{"compound": "oP10-CrB4", "method": "r2SCAN meta-GGA", "bulk resistivity at room temperature [μΩ cm]": 16}
{"compound": "C15 ZrNi2", "method": "r2SCAN meta-GGA", "frequency of the most intense Raman mode [1/cm]": 162}
{"compound": "cubic Sr4Al6O12Se", "space_group": "I-43m, no. 217", "system": "conduction electrons", "method": "r²SCAN+SOC", "peak thermoelectric power factor per relaxation time at 300 K [×10¹⁰ W/(m K² s)]": 2.7, "peak thermoelectric power factor per relaxation time at 600 K [×10¹⁰ W/(m K² s)]": 7.4, "peak thermoelectric power factor per relaxation time at 900 K [×10¹⁰ W/(m K² s)]": 13}
{"compound": "SmZn2", "space_group": "Imma", "method": "r2SCAN meta-GGA", "resistivity at 300 K with current parallel to a [μΩ cm]": 50, "b-axis resistivity at 300 K [μΩ cm]": 76, "ρ (I ∥ c) at 300 K [μΩ cm]": 51}
{"compound": "beta-ThCl4", "measured": "cohesive energy 4.75 eV per atom (heats of formation), density 4.59 g/cm³ (288 to 298 K), formation enthalpy -1186.2 kJ/mol (298 K)", "method": "r²SCAN+rVV10", "energy above hull (E_hull) [meV atom⁻¹]": 14, "atomisation energy per atom [eV per atom]": 4.89, "density ρ [g/cm³]": 4.60, "DFT+SOC formation energy [eV per atom]": -2.574}
{"compound": "tetragonal YCoGa5", "space_group": "P4/mmm, no. 123", "method": "r2SCAN meta-GGA", "ωp (E ∥ a) [eV]": 5.2, "ωp (E ∥ c) [eV]": 3.7}
{"compound": "hexagonal MoS2", "space_group": "P-6m2, no. 187", "measured": "MoS2 (2H, P63/mmc): electronic permittivity 15.2 (in the basal plane, infrared reflectivity); MoS2 (hexagonal, P63/mmc): refractive index 4.7 (at 589 nm, single value for anisotropic crystal); MoS2 (layered, uniaxial, P63/mmc): size of the birefringence 1.34 (at 1550 nm, optically negative, spectroscopic ellipsometry)", "method": "HSE06 hybrid DFT", "ε∞": 10.8, "refractive index (RI)": 3.29, "double refraction": 1.533, "below-bandgap Fresnel reflectance": 0.285, "αe [Å³ per formula unit]": 10.2}
{"compound": "rhombohedral Y3ScO6", "space_group": "R-3, no. 148", "system": "absolute temperature 600 K", "method": "r2SCAN meta-GGA", "median mean free path (MFP) of heat-conducting phonons [nm]": 41, "median phonon group velocity (heat-carrying modes) [km s⁻¹]": 3.5, "median lifetime of the phonons responsible for heat conduction [ps]": 10}
{"compound": "orthorhombic AgInHfS4", "space_group": "Imma, no. 74", "system": "holes", "method": "HSE06+SOC", "thermopower at 600 K for a doping level of 1e+18 cm⁻³ [uV/K]": 708, "thermopower at 600 K for a doping level of 1e+19 cm⁻³ [uV/K]": 511, "thermopower at 600 K for a doping level of 1e+20 cm⁻³ [uV/K]": 320, "thermopower at 600 K for a doping level of 1e+21 cm⁻³ [uV/K]": 149}
{"compound": "orthorhombic Mg3CrN4", "space_group": "Pmn21, no. 31", "method": "r2SCAN meta-GGA", "remark": "signs depend on the cell's orientation", "SHG coefficient d33 [pm/V]": -12.8, "SHG coefficient d32 [pm/V]": 7.11, "SHG coefficient d31 [pm/V]": 2.67}
{"compound": "Ba2LaSbO6", "space_group": "R-3", "method": "r2SCAN meta-GGA", "vibrational Helmholtz energy A_vib at 50 K [meV atom⁻¹]": 51, "vibrational Helmholtz energy A_vib at 100 K [meV atom⁻¹]": 48, "vibrational Helmholtz energy A_vib at 200 K [meV atom⁻¹]": 33, "vibrational Helmholtz energy A_vib at 298 K [meV atom⁻¹]": 9, "vibrational Helmholtz energy A_vib at 600 K [meV atom⁻¹]": -102, "vibrational Helmholtz energy A_vib at 1000 K [meV atom⁻¹]": -307}
{"compound": "rhombohedral SrHgO2", "space_group": "R-3m, no. 166", "system": "absolute temperature 300 K", "method": "r2SCAN meta-GGA", "lattice thermal conductivity (kL) [W/(m K)]": 12, "isotopically pure lattice thermal conductivity [W/(m K)]": 12, "lattice thermal conductivity at a crystallite size of 100 nm [W/(m K)]": 6.4, "lattice thermal diffusivity [mm²/s]": 6.7, "ρc_v [MJ/(m³ K)]": 1.76, "Cv-weighted anharmonic phonon linewidth as % of frequency": 2.3}
{"compound": "monoclinic AlPO4", "space_group": "P21, no. 4", "method": "r2SCAN meta-GGA", "powder d_eff [pm/V]": 0.16, "max. d_SHG (all polarizations parallel) [pm/V]": 0.26, "Miller coefficient [pm/V]": 0.122}
{"compound": "monoclinic SrTiGeO5", "space_group": "P21/c, no. 14", "method": "r2SCAN meta-GGA", "√⟨u²⟩ per Cartesian component for Sr at 298 K [Å]": 0.093, "√⟨u²⟩ per Cartesian component for Ti at 298 K [Å]": 0.070, "√⟨u²⟩ per Cartesian component for Ge at 298 K [Å]": 0.064, "√⟨u²⟩ per Cartesian component for O at 298 K [Å]": 0.086}
{"compound": "TaNbO5", "space_group": "Cc", "system": "at 300 K", "method": "r2SCAN meta-GGA", "lattice thermal conductivity along the a axis [W/(m K)]": 3.5, "κ_lat (b axis) [W/(m K)]": 2.6, "lattice thermal conductivity along [001] [W/(m K)]": 2.2}
{"compound": "monoclinic FeGe", "method": "r2SCAN meta-GGA", "averaged Fe self-IFC [N/m]": 150, "averaged Ge self-IFC [N/m]": 126}